Compound & Space group & Case & Functional & Remark & Result & experiment \\
\hline
orthorhombic Al$_2$GeMgN$_4$ & Pmn2$_1$ & temperature: 300 & Boltzmann equation in PET-MAD, on a structure that the potential relaxed and DFT didn't & - & share of the lattice thermal conductivity that is tunnelling between modes at 300 K by the Boltzmann equation in a learned potential 0.00 %; share of the heat-carrying phonons' scattering that is by four-phonon collisions at 300 K by the Boltzmann equation in a learned potential 2.0 %; free path beyond which half of the heat is carried at 300 K by the Boltzmann equation in a learned potential 324.9 nm; lattice thermal conductivity along a at 300 K by the Boltzmann equation in a learned potential 87.65 W/(m K); lattice thermal conductivity along b at 300 K by the Boltzmann equation in a learned potential 83.90 W/(m K); lattice thermal conductivity along c at 300 K by the Boltzmann equation in a learned potential 85.51 W/(m K) & - \\
orthorhombic K$_2$MgTe$_2$ & Ibam & - & DFT (r2SCAN) & - & shear modulus 8 GPa; Young's modulus 20 GPa & - \\
rhombohedral Se$_3$Sr$_4$ & R$\bar{3}$m & - & r2SCAN+rVV10 & - & formation energy -2.0 eV/atom & - \\
cubic CuHfInPd & F$\bar{4}$3m & wavelength: 555, thickness: 200 & PBEsol, for the best-conducting or the mean polarisation & - & photon energy at which transitions between bands give an ε2 of 1 for the best-conducting or the mean polarisation 0.32 eV & - \\
hexagonal Sn$_3$Ti$_5$ & P6$_3$/mcm & - & r2SCAN+rVV10 & - & shear modulus 55 GPa; Young's modulus 144 GPa & - \\
(111)-oriented cubic Cd$_{23}$Th$_6$ surface & Fm$\bar{3}$m & - & DFT (r2SCAN) & - & surface energy 0.9 J/m2 & - \\
(10$\bar{1}$)-oriented monoclinic C$_3$Ti$_5$V surface & C2/m & - & DFT (r2SCAN) & - & surface energy 2.7 J/m2 & - \\
rhombohedral GaNaO$_2$ & R$\bar{3}$m & wavelength: 589 & HSE06 with independent particles, at long wavelengths & - & long-wave refractive index by independent particles on HSE06's bands 1.75; long-wave birefringence by independent particles on HSE06's bands 0.064 & - \\
SrCdSnSe4 & Ama2 & - & r2SCAN+rVV10 & - & density 5.17 g/cm³; energy above competing phases -2 meV/atom; cohesive energy 3.59 eV/atom & SrCdSnSe4 (orthorhombic): density 5.196 g/cm³ (X-ray density) \\
trigonal CdMg$_2$S$_3$ & P$\bar{3}$m1 & - & r2SCANh & - & formation energy -1.4 eV/atom & - \\
Al4Sb3As & I-42m & - & Boltzmann equation in r2SCAN+rVV10 & - & share of the lattice thermal conductivity that is tunnelling between modes at 300 K by the Boltzmann equation in r2SCAN 0.00 %; ratio of the best direction's lattice thermal conductivity to the worst's at 300 K by the Boltzmann equation in r2SCAN 1.13; lattice thermal conductivity in its worst direction at 300 K by the Boltzmann equation in r2SCAN 36.36 W/(m K); mean width of the phonons, as a share of their frequency, at 300 K by the Boltzmann equation in r2SCAN 0.20 %; mean lattice thermal conductivity in r2SCAN with dispersion forces at 300 K 39.5 W/(m K) & - \\
SnF4 & I4/mmm & - & the Bethe-Salpeter equation for an X-ray absorption spectrum (on r2SCAN's bands) & at one of F's 2 sites & cross-section at the first peak of the F K edge by the Bethe-Salpeter equation 1.50 Mb & - \\
rhombohedral In$_3$S$_6$Sc & R3 & - & perturbation theory (r2SCAN) & - & electronic permittivity, as AMSET was given it 7.7 & - \\
(100)-oriented orthorhombic BeI$_4$Li$_2$ surface & Pnma & - & r2SCAN+rVV10 & - & ionization potential 6.8 eV & - \\
orthorhombic O$_3$SrZn$_2$ & Cmc2$_1$ & - & DFT (r2SCAN) & - & formation energy -2.1 eV/atom & - \\
orthorhombic CaSnSr & Pnma & - & G₀W₀@r2SCAN & - & computed excess of the least direct gap over the band gap by G0W0, before the exciton 0.00 eV & - \\
(0001)-oriented hexagonal LiO$_2$Ta surface & P6$_3$/mmc & - & DFT (r2SCAN) & may be polar & surface energy 2.2 J/m2 & - \\
monoclinic Ca$_2$O$_8$Pd$_3$ & C2/m & - & r2SCAN, quasi-harmonic to first order & - & mean linear thermal expansion at 300 K by r2SCAN 5.84 10⁻⁶/K; mean linear thermal expansion from 300 to 1000 K by r2SCAN 7.3 10⁻⁶/K; mean Grüneisen parameter at 300 K by r2SCAN 0.89; thermal pressure coefficient at 300 K by r2SCAN 2.17 MPa/K & - \\
β-GaLiO$_2$ & - & - & r2SCAN+rVV10 & - & density 4.25 g/cm³; energy above competing phases -75 meV/atom; cohesive energy 4.84 eV/atom & density 4.175 g/cm³ (orthorhombic) \\
pyrite-type MgTe2 & Pa-3 & (100) surface & DFT (r2SCAN) & - & surface energy 0.3 J/m2 & - \\
ilmenite-type CuO$_3$V & R$\bar{3}$ & - & r2SCANh & - & computed band gap 1.3 eV & - \\
tetragonal Ba$_2$LuO$_4$ & I4/mmm & - & r2SCAN, with independent particles & - & film's extinction coefficient k at 248 nm 0.05; film's refractive index n at 248 nm 2.24 & - \\
orthorhombic Al$_2$GeN$_4$Zn & Pmn2$_1$ & temperature: 300, mass of: Al, mass: 69.0 & Boltzmann equation in r2SCAN, with Al's mass set to 69 & - & share of the lattice thermal conductivity that is tunnelling between modes at 300 K by the Boltzmann equation in r2SCAN, with one element's mass changed 0.20 %; share of the heat-carrying phonons' scattering that is by four-phonon collisions at 300 K by the Boltzmann equation in r2SCAN, with one element's mass changed 3.2 %; free path beyond which half of the heat is carried at 300 K by the Boltzmann equation in r2SCAN, with one element's mass changed 556.0 nm; lattice thermal conductivity along a at 300 K by the Boltzmann equation in r2SCAN, with one element's mass changed 91.34 W/(m K); lattice thermal conductivity along b at 300 K by the Boltzmann equation in r2SCAN, with one element's mass changed 91.79 W/(m K); lattice thermal conductivity along c at 300 K by the Boltzmann equation in r2SCAN, with one element's mass changed 101.88 W/(m K) & - \\
alpha-MoO$_3$ & Pnma & - & r2SCAN+D4 & - & density 4.76 g/cm³; energy above competing phases 26 meV/atom & density 4.72 g/cm³ (molybdite) \\
monoclinic AuLa$_2$Rh & P2$_1$/m & - & DFT (r2SCAN) & - & bulk modulus 70 GPa & - \\
orthorhombic LaNi$_2$Si & Cmcm & - & DFT (r2SCAN) & - & density 6.87 g/cm³; energy above competing phases 40 meV/atom; cohesive energy 5.10 eV/atom; states at Fermi level 0.67 per eV per atom & - \\
triclinic B$_7$H$_8$O$_{16}$Sm & P$\bar{1}$ & - & r2SCAN+rVV10 & - & formation energy -2.2 eV/atom & - \\
zinc-blende GaN & F-43m & - & DFT (r2SCAN) & - & volume 11 Å³/atom & GaN (P63mc): volume 11.52 Å³/atom (diffraction) \\
orthorhombic Bi$_2$Ca & Cmcm & - & the bands' velocities (r2SCAN, with PBEsol's spin-orbit correction) & - & plasma energy in r2SCAN, with any correction for spin-orbit coupling 3.34 eV & - \\
rhombohedral MgN$_4$Ti$_3$ & R$\bar{3}$m & - & DFT (r2SCAN) & - & bulk modulus 252 GPa & - \\
tetragonal Cu$_4$Si$_3$Y & P4/mmm & - & r2SCAN, from the Fermi surface & - & mean plasma frequency 6.05 eV & - \\
Y4HfN5 & I4 & - & r2SCAN, harmonic & - & top of the phonon spectrum by r2SCAN 575 cm⁻¹; lowest phonon among the waves that double the cell (negative if imaginary) by r2SCAN 36 cm⁻¹; ratio of the lowest phonon gap's upper edge to its lower by r2SCAN (1 if there is no gap) 1.00 & - \\